Computed values

With r2SCAN+rVV10, we obtain for Ga2BaSe2S2 in Cccm, No. 66 a phonon cut-off frequency ν_max of 371 cm⁻¹, an average phonon frequency ⟨ω⟩ of 173 cm⁻¹, a θD (from mean phonon frequency) of 332 K, a largest phonon DOS gap of 10 cm⁻¹, an E_ZPE of 32.2 meV/atom and a specific heat at constant volume at 298 K of 0.325 J g⁻¹ K⁻¹.

With r2SCAN, we obtain for double perovskite Ca2NaIO6 (at T = 300 K) a median free path ℓ of the phonons that carry heat of 21 nm, a v_median of heat-carrying phonons of 3.2 km s⁻¹ and a median phonon lifetime (heat-carrying modes) of 5.4 ps.

With HSE06 + SOC, we obtain for holes in PtAgF5 in C2/c, No. 15 (remark: The holes are so heavy that they may hop rather than move in bands, which the calculation assumes) a thermopower S with 1e+18 carriers/cm³ at 300 K of 744 μV/K, a thermopower S with 1e+19 carriers/cm³ at 300 K of 546 μV/K, a thermopower S with 1e+20 carriers/cm³ at 300 K of 348 μV/K and a thermopower S with 1e+21 carriers/cm³ at 300 K of 151 μV/K.

With r2SCAN, we obtain for LiNa2K3TeO6 in Cc, No. 9 (remark: signs depend on the cell's orientation) an electro-optic coefficient r53 of -0.87 pm/V, an electro-optic coefficient r11 of -0.74 pm/V, an electro-optic coefficient r31 of -0.49 pm/V, an electro-optic coefficient r51 of 0.37 pm/V, an electro-optic coefficient r42 of 0.35 pm/V and an electro-optic coefficient r21 of -0.12 pm/V.

With r2SCAN, we obtain for BaPdTeO6 in P312 (at 300 K) a cubic anharmonic force as a percentage of the harmonic force at classical thermal displacements of 14, a percent of heat-carrying phonon scattering due to four-phonon processes of 6 and a percentage contribution of tunneling to thermal conductivity of 2.

Calculations on BeCdTe2 in Pmc21, No. 26 with r2SCAN+rVV10 yield a spontaneous polarization of 51.7 μC cm⁻², a barrier height for polarisation switching, upper bound of 247 meV/atom, a polar double-well depth (upper bound) of 247 meV/atom, an upper bound on the ideal switching field of 42.8 MV/cm and an energy of the nonpolar reference structure relative to the polar phase of 247 meV/atom.

Calculations on Pt8Cr in I4/mmm, No. 139 with PBEsol yield an EPC constant λ for minority-spin electrons of 0.33 and an electron–phonon transport coupling constant λtr for minority-spin carriers of 0.35.

With r2SCAN+rVV10, we obtain for ScK3P2 in Ibam, No. 72 a specific heat at constant volume at 298 K of 0.629 J g⁻¹ K⁻¹.

Calculations on α-MnS in Fm-3m with r2SCAN yield a specific heat capacity at 300 K of 0.549 J g⁻¹ K⁻¹.

With r2SCAN + SOC, we obtain for holes in SnGa2CdAs4 in I-42m, No. 121 (remark: The undoped crystal's own electrons and holes change the coefficient by 10 μV/K or more up to 10¹⁹ per cm³ at 600 K and up to 10¹⁹ at 900 K, and the second set's often at heavier doping and lower temperature too. Those values, of which some even have their sign reversed, hang on the gap, and on giving electrons and holes the same relaxation time. r2SCAN usually makes a gap too narrow. HSE06 gives these bands a gap of 0.57 eV) a thermopower S with 1e+18 carriers/cm³ at 600 K of 22 μV/K, a thermopower S with 1e+19 carriers/cm³ at 600 K of 335 μV/K, a thermopower S with 1e+20 carriers/cm³ at 600 K of 187 μV/K and a thermopower S with 1e+21 carriers/cm³ at 600 K of 79 μV/K.

With r2SCAN, we obtain for MgB2O4 in Pbcn (at 300 K) a median group velocity vg of the heat carriers in the direction of maximum thermal conductivity of 5.1 km s⁻¹ and a median heat-carrier lifetime in the most thermally conductive direction of 1.2 ps.

As measured, Hf3N4 (I-43d) has a volume of 10.75 Å³/atom (diffraction). Calculations on trihafnium tetranitride in C2/m, No. 12 with r2SCAN yield an atomic volume of 13.1 Å³/atom.

With HSE06, we obtain for Fe3YBa2O8 in P4/mmm, No. 123 an electronic dielectric constant of 4.88, an optical refractive index of 2.21, a linear birefringence of 0.050, a normal-incidence reflectivity from ε∞ of 0.142 and an αe of 24.5 Å³ per formula unit.

Calculations on AlZnON in Pca21, No. 29 with r2SCAN yield a Zn root mean square displacement (1D RMSD) at 298 K of 0.075 Å, an Al root mean square displacement (1D RMSD) at 298 K of 0.061 Å, an O root mean square displacement (1D RMSD) at 298 K of 0.071 Å and a N root mean square displacement (1D RMSD) at 298 K of 0.064 Å.

With r2SCAN+rVV10 and r2SCAN, we obtain for BaLa2S4 in I-42d a k²_max (thickness-shear mode) of 2.2 %, a max. e31,f (clamped film) of 0.45 C/m² and a max. energy harvesting FoM of 1.1 GPa.

With r2SCAN, we obtain for Li3AuO3 in P42/mnm a Li root mean square displacement (1D RMSD) at 298 K of 0.125 Å, an Au root mean square displacement (1D RMSD) at 298 K of 0.077 Å and an O root mean square displacement (1D RMSD) at 298 K of 0.090 Å.

With HSE06 + SOC, we obtain for InSbS in Cm a thermopower of the undoped material at 600 K assuming DOS-proportional scattering of -896 μV/K and a thermopower of the undoped material at 900 K assuming DOS-proportional scattering of -566 μV/K.

Calculations on TaCs3Se4 in Pnma, No. 62 with r2SCAN+rVV10 yield a Cs root mean square displacement (1D RMSD) at 298 K of 0.184 Å, a Ta root mean square displacement (1D RMSD) at 298 K of 0.138 Å and a Se root mean square displacement (1D RMSD) at 298 K of 0.174 Å.

Calculations on Cr2GeS4 in Fd-3m with r2SCAN (remark: has imaginary modes) yield a minimum phonon frequency (negative if imaginary) of -57 cm⁻¹ and a phonon cut-off frequency ν_max of 312 cm⁻¹.

With r2SCAN, we obtain for MgTiSiO5 in Cc a Fröhlich coupling constant α for electrons of 5.69, a valence-band Fröhlich constant of 7.17 and an effective LO phonon energy ħω_LO of 77 meV.

Calculations on holes in Zn2SnSiAs4 in I-42m with HSE06 + SOC yield a thermopower S with 1e+18 carriers/cm³ at 300 K of 378 μV/K, a thermopower S with 1e+19 carriers/cm³ at 300 K of 217 μV/K, a thermopower S with 1e+20 carriers/cm³ at 300 K of 105 μV/K and a thermopower S with 1e+21 carriers/cm³ at 300 K of 39 μV/K.

Calculations on BiSr4O7 in P21, No. 4 with r2SCAN and HSE06 (remark: signs depend on the cell's orientation) yield a piezoelectric coefficient d14 of -3.7 pC/N, a piezoelectric coefficient d16 of 5.2 pC/N, a piezoelectric coefficient d21 of -1.3 pC/N, a piezoelectric coefficient d22 of -1.9 pC/N, a piezoelectric coefficient d23 of 0.8 pC/N and a piezoelectric coefficient d25 of -0.1 pC/N.

Calculations on Zn2CuNi in P4/mmm, No. 123 with r2SCAN yield a ħω_max of 32 meV.

Calculations on MgCaBaP2 in Cmc21, No. 36 with r2SCAN and r2SCAN+rVV10 yield an εs of 16.5.

Calculations on monoclinic cobalt diantimonide with r2SCAN + SOC (remark: The undoped crystal's own electrons and holes change the coefficient by 10 μV/K or more up to 10²⁰ per cm³ at 300 K, up to 10²⁰ at 600 K and up to 10²¹ at 900 K, and the second set's often at heavier doping and lower temperature too. Those values, of which some even have their sign reversed, hang on the overlap, and on giving electrons and holes the same relaxation time. HSE06 gives these bands no gap) yield a Seebeck coefficient S of the undoped material at 300 K along the principal axis of lowest conductivity of 51 μV/K, a Seebeck coefficient S of the undoped material at 600 K along the principal axis of lowest conductivity of 64 μV/K and a Seebeck coefficient S of the undoped material at 900 K along the principal axis of lowest conductivity of 61 μV/K.

Calculations on olivine-type Ca2GeS4 with r2SCAN+rVV10 yield a calculated band gap of 2.95 eV.

Calculations on holes in VSnAgO5 in C2/c, No. 15 with r2SCAN + SOC (remark: The undoped crystal's own electrons and holes change the coefficient by 10 μV/K or more up to 10¹⁸ per cm³ at 900 K, and the second set's often at heavier doping and lower temperature too. Those values hang on the gap, and on giving electrons and holes the same relaxation time. r2SCAN usually makes a gap too narrow. HSE06 gives these bands a gap of 2.76 eV; The holes are so heavy that they may hop rather than move in bands, which the calculation assumes) yield a (S²σ/τ)_max at T = 300 K of 11 ×10¹⁰ W/(m K² s), a (S²σ/τ)_max at T = 600 K of 9.9 ×10¹⁰ W/(m K² s) and a (S²σ/τ)_max at T = 900 K of 8.8 ×10¹⁰ W/(m K² s).

Calculations on Al4Zr3C6 in R-3m, No. 166 with r2SCAN + SOC (remark: The undoped crystal's own electrons and holes change the coefficient by 10 μV/K or more up to 10²¹ per cm³ at 300 K, up to 10²¹ at 600 K and up to 10²¹ at 900 K, and the second set's often at heavier doping and lower temperature too. Those values hang on the overlap, and on giving electrons and holes the same relaxation time. r2SCAN can close a real gap. HSE06 gives these bands no gap) yield a thermopower of the undoped material at 300 K assuming DOS-proportional scattering of -11 μV/K, a thermopower of the undoped material at 600 K assuming DOS-proportional scattering of -23 μV/K and a thermopower of the undoped material at 900 K assuming DOS-proportional scattering of -34 μV/K.

With r2SCAN+rVV10, we obtain for NdTlTe2 in R-3m, No. 166 an rms thermal displacement of Tl atoms parallel to c at 298 K of 0.146 Å, a √⟨u_⊥c²⟩ of Tl at 298 K of 0.153 Å, an rms thermal displacement of Nd atoms parallel to c at 298 K of 0.115 Å, a √⟨u_⊥c²⟩ of Nd at 298 K of 0.094 Å, an rms thermal displacement of Te atoms parallel to c at 298 K of 0.107 Å and a √⟨u_⊥c²⟩ of Te at 298 K of 0.102 Å.

With r2SCAN, we obtain for Cu2CdSiSe2S2 in Fmm2 (at 600 K) an upper cut-off frequency enclosing 50% of the integrated spectral thermal conductivity κ(ω) for 100 nm grains of 37 cm⁻¹ and an upper cut-off frequency enclosing 90% of the integrated spectral thermal conductivity κ(ω) for 100 nm grains of 77 cm⁻¹.

With HSE06, we obtain for Bi2(SO4)3 in R-3c an electronic dielectric constant of 2.73, an optical refractive index of 1.65, a linear birefringence of 0.031, a normal-incidence reflectivity from ε∞ of 0.060 and an αe of 25.8 Å³ per formula unit.

Calculations on ordered Hg0.25Zn0.75O in Pmn21, No. 31 with r2SCAN (remark: without LO-TO splitting) yield a top zone-centre optical mode of 541 cm⁻¹.